Simulation summary

In6Ga2Te7S in No. 38, [100] axis strained by +2%, remaining dimensions unchanged by r2SCAN -> calculated bandgap energy 0.17 eV
ordered W0.25Mo0.75O3 in No. 6, under biaxial strain of +2.4% in the (001) plane, other dimensions fixed by B3LYP -> calculated bandgap energy 3.31 eV
PbTiO2Te in No. 123 by WC -> calculated bandgap energy 0.00 eV
VSnSe4 in No. 164, +1.5% equibiaxial strain in (0001) by PBE+D3(BJ) -> calculated bandgap energy 0.00 eV
WMoS2Se2 in P-6m2, +1.5% uniaxial strain along [1-100] by GW (G₀W₀@PBE) (remark: doubtful) -> calculated bandgap energy 1.03 eV [lab value: WMoS2Se2 (alloy, P63/mmc): optical gap 1.74 eV (nanostructure, UV-Vis absorbance)]
Sr2TiSnO6 in No. 87 by HSE06 -> calculated bandgap energy 4.46 eV
ordered Mo0.4W0.6 in No. 12 by PBEsol -> calculated bandgap energy 0.00 eV
GaB3N2P2 in No. 8, under biaxial strain of +2% in the (001) plane, other dimensions fixed by PBE+D3(BJ) -> calculated bandgap energy 0.00 eV